How well do first-principles methods describe C4H7LiO6 (P21/c)?

Volume: calculated: r²SCAN+rVV10 8.63 Å³/atom | experiment: 9.05 Å³/atom (100 K, diffraction); 9.02 Å³/atom (25 K, diffraction)